{"formula": "Cs2Na2HfTe4", "sg": "C222, #21", "xc": "DD-r²SCANH with spin-orbit coupling", "theoretical E_gap [eV]": 3.5}
{"formula": "CaBeSiO4", "sg": "I-4, #82", "xc": "DD-r²SCANH", "theoretical E_gap [eV]": 9.4}
{"formula": "BaNbO2N", "sg": "Pmc21, #26", "xc": "r²SCAN+rVV10", "theoretical E_gap [eV]": 1.9, "lab value": "BaNbO2N (alloy, Pm-3m): band gap 1.8 eV (optical absorption edge)"}
{"formula": "A15 Ti3Sb", "xc": "r2SCAN meta-GGA", "theoretical E_gap [eV]": 0.0, "lab value": "band gap 0 eV (a metal, no gap)"}
{"formula": "Cu3CrF12", "sg": "R-3c, #167", "xc": "r²SCAN+U", "theoretical E_gap [eV]": 0.6}
{"formula": "CsVS2", "sg": "Immm, #71", "case": "treated as non-magnetic", "xc": "r²SCAN+rVV10", "theoretical E_gap [eV]": 0.3}
{"formula": "I2O5", "sg": "P21", "xc": "HSE06 hybrid DFT", "theoretical E_gap [eV]": 3.8}
{"formula": "Ba2LaSbO6", "sg": "Fm-3m, #225", "xc": "HSE06 hybrid DFT", "theoretical E_gap [eV]": 5.8}
{"formula": "SrTh2I6", "sg": "C2/m, #12", "xc": "HSE06 hybrid DFT", "theoretical E_gap [eV]": 0.8}
{"formula": "LiOH·2H2O", "sg": "Fdd2, #43", "xc": "HSE06 hybrid DFT", "theoretical E_gap [eV]": 6.6}
{"formula": "K2PdI2Br4", "sg": "C2/m, #12", "xc": "HSE06 hybrid DFT", "theoretical E_gap [eV]": 0.9}
{"formula": "V2O5", "sg": "I41, #80", "case": "treated as non-magnetic", "xc": "r2SCAN meta-GGA", "theoretical E_gap [eV]": 3.3, "lab value": "V2O5 (Pmmn): band gap 2.1 eV"}